Computed values

When beta′-NbRu is calculated with PBEsol, the density of states within about 0.2 eV of the Fermi level is 1.163 states/eV per atom, the mean Fermi velocity is 4.661 10⁵ m/s and the energy relative to the CsCl type structure is -25.72 meV/atom.

When TlAsI₄ in Cmmm is calculated with PBEsol, the formation energy is -0.45 eV per atom.

When Al is calculated with r2SCAN, the density of states within about 0.2 eV of the Fermi level is 0.348 states/eV per atom, the mean Fermi velocity is 15.40 10⁵ m/s, the shear modulus (Hill average) is 45.90 GPa, the Young's modulus (Hill average) is 118.3 GPa, the elastic constant C11 is 146.3 GPa and the elastic constant C12 is 66.84 GPa. Experiment gives it a shear modulus of 26 GPa (bulk), a Young's modulus of 70 GPa (thin rod), a C11 of 108 GPa (fcc, single crystal, 298 K) and a C12 of 62.2 GPa (cubic, single crystal).

When Cu₂TlTe₂ in I4/mmm (external pressure of 2 GPa) is calculated with MACE-MPA-0 (machine-learned potential), the volume is 24.0 Å³ per atom.

When TiSiO₄ in Cmmm is calculated with HSE06, the computed band gap is 2.49 eV.

When chalcopyrite CuAlSe₂ is calculated with RPBE, the volume is 23.8 Å³ per atom. In the lab, it shows a volume of 21.54 Å³/atom (diffraction).

We ran LDA on SnHfSiO₆ in P2 (-3% [010] uniaxial strain) and found that its lattice constant a is 5.637 Å, its lattice constant b is 6.092 Å, its lattice constant c is 5.719 Å, its density is 3.976 g/cm³, its mean distance to the nearest neighbour is 1.749 Å and its shortest distance from O to its first shell of neighbours is 1.616 Å.

We ran PBE on YIn₂N₃ in Immm (keeping the YSc₂N₃ lattice) and found that its bulk modulus is 218 GPa.

We ran PBE on Re₂FeCu in Pmm2 (-2.4% [001] uniaxial strain) and found that its density of states within about 0.2 eV of the Fermi level is 0.783 states/eV per atom, its mean Fermi velocity is 3.663 10⁵ m/s, its spin polarisation near the Fermi level is -6.73 %, its largest spin moment on one atom is 1.597 μB, its energy relative to the unstrained cell is 7.552 meV/atom and its uniaxial stress, positive in tension is -7.376 GPa.

When luzonite Ga₀.₇₅Al₀.₂₅As (+1.2% equibiaxial strain in (001)) is calculated with HSE06+D3(BJ)-ATM, the computed smallest direct gap is 1.450 eV. Measurements on Ga0.75Al0.25As (alloy, F-43m) find a band gap of 1.81 eV (film, 300 K, direct, reflectivity).

When RbBi2 in Fd-3m (on the lattice of CsBi2) is calculated with PBEsol, the mean distance to the nearest neighbour is 3.604 Å and the mean distance from the Rb site to its 16 nearest neighbours is 4.040 Å.

When GePdO₂ in P4/mmm is calculated with PBE, the lowest optical phonon at the zone centre (negative if imaginary) is -292.6 cm⁻¹.

We ran PBE on HfCoIr₂Si₄ in Pm and found that its density of states within about 0.2 eV of the Fermi level is 0.362 states/eV per atom.

When K in Im3̄m is calculated with r2SCAN, the density is 0.850 g/cm³, the mean distance to the nearest neighbour is 4.630 Å, the lattice constant a is 5.346 Å and the mean distance from the K site to its 8 nearest neighbours is 4.630 Å. Experimentally, it has a density of 0.86 g/cm³ (cubic, 293 K) and a = 5.25 Å (bcc).

When Fe2AlB2 in Cmmm is calculated with PBEsol, the density of states within about 0.2 eV of the Fermi level is 0.505 states/eV per atom, the spin polarisation near the Fermi level is -10.86 %, the largest spin moment on one atom is 1.208 μB, the Drude plasma energy (mean over directions) is 3.850 eV and the resistivity times mean free path, ρλ (mean over directions) is 12.01 10⁻¹⁶ Ω m². In experiments on it, the ordered moment is 1.19 μB (powder, for Fe, 2 K, saturation magnetization per Fe atom).

When ZrMoC2 in P4/mmm is calculated with WC, the volume is 11.3 Å³ per atom.